| crystal | space group | system | method | remark | volume [Å³/atom] | experiment |
|---|---|---|---|---|---|---|
| Co3 Fe2 Ni2 | I4mm, no. 107 | ε_[110] = +1.2%, uniaxial | MEAM (force field) | - | 11.3 | - |
| CoPt3Ni4Si8 | Cm | -1.5% uniaxial strain along [001] | PBEsol | - | 12.9 | - |
| Co2 Fe5 Ni2 Pd1 | P4/mmm, no. 123 | under an applied pressure of 4 GPa | EAM (force field) | - | 11.5 | - |
| C1 Se1 Ti1 Zn1 | R3m, no. 160 | - | r2SCAN | - | 17.7 | - |
| Ge1 Si3 Ti2 V2 | Pmm2, no. 25 | ε_[001] = -3%, uniaxial | PBE | - | 14.2 | - |
| Co1 Ni3 Si4 Ti4 | Pm, no. 6 | -1% (001) biaxial strain | MACE-MPA-0 (machine-learned potential) | - | 13.1 | - |
| N2 Si1 Zn1 | P3m1, no. 156 | ε_[0001] = -1%, uniaxial | PBE | - | 10.7 | - |
| Mo1 O9 W2 | Cmmm, no. 65 | -1.5% (001) biaxial strain | PBEsol | - | 14.6 | - |
| Cu2 Na1 | Fd-3m, no. 227 | - | r2SCAN | - | 15.2 | - |
| La1 Na1 O6 Ti2 | I-42m, no. 121 | -2.4% (100) biaxial strain | SevenNet-l3i5+D3(BJ) (machine-learned potential) | - | 11.2 | - |
| Al3 N8 Sc5 | R-3m, no. 166 | under an applied pressure of 12 GPa | PBEsol | - | 9.6 | - |
| Cd1 Mn1 O2 | R-3m, no. 166 | +2.4% (0001) biaxial strain | SevenNet-l3i5 (machine-learned potential) | - | 12.8 | - |
| Al1 Ga4 Sb5 | I-4m2, no. 119 | - | PBE | - | 30.1 | - |
| Pb2 Si1 Sn3 | Cm, no. 8 | - | LAK | - | 37.0 | - |
| Al1 Ga1 P2 | Cm, no. 8 | ε_[010] = +2.4%, uniaxial | PBEsol+D3 | - | 20.6 | - |
| ZrNbN2 | P4/mmm | -2.4% biaxial strain in the (110) plane | PBE | - | 11.0 | - |
| Cd1 Se1 Te1 Zn1 | Pmm2, no. 25 | +1% (001) biaxial strain | Stillinger-Weber (force field) | - | 28.3 | - |
| Ga1 In1 P1 Sb1 | Pmm2, no. 25 | -2.4% (001) biaxial strain | CHGNet 0.3.0 (machine-learned potential) | doubtful: it relaxed to a cell whose proportions differ from the given one's by over 8% | 26.9 | - |
| Ag4 P2 Sr1 | R-3m, no. 166 | - | PBE | - | 20.3 | - |
| Ag1 Al1 Li2 | F-43m, no. 216 | - | SCAN | - | 14.9 | volume 16.00 Å³/atom (diffraction) |
| Al3 Ga2 In1 N6 | P3m1, no. 156 | ε_[0001] = -2%, uniaxial | PBEsol | - | 11.4 | - |
| Lu1 O3 Y1 | P3m1, no. 156 | ε_[11-20] = -1%, uniaxial | AM05 | - | 12.7 | - |
| Co1 Fe1 Si4 | Fd-3m, no. 227 | - | r2SCAN | - | 12.6 | - |
| γ-Y2Si2O7 | - | - | PBEsol | - | 12.8 | Y2Si2O7 (C2/m): volume 12.92 Å³/atom (280 K, diffraction) |
| Mg2Zn3S4Se | R3m | +3% uniaxial strain along [11-20] | PET-OMat-S (machine-learned potential) | - | 22.3 | - |
| In2GaSb3 | I-4m2 | - | LDA | - | 31.2 | - |
| Fe1 Hf2 Ni3 | P63/mmc, no. 194 | - | PBE | - | 13.7 | - |
| Fe1 O3 Sb1 | R3c, no. 161 | AFM, alternating (0001) planes | LDA | - | 11.5 | - |
| TiTa5Pt6 | P2/m | at 12 GPa | r2SCAN | - | 15.4 | - |
| Br1 Ni3 P1 Sb2 | C2, no. 5 | ε_[100] = +0.75%, uniaxial | MACE-MPA-0 (machine-learned potential) | - | 18.8 | - |
| K4 Sb2 Zn1 | C2221, no. 20 | - | PET-OMat-S (machine-learned potential) | - | 40.4 | - |
| Nb1 O6 Pb2 Zr1 | I4mm, no. 107 | - | vdW-DF-cx | - | 13.8 | - |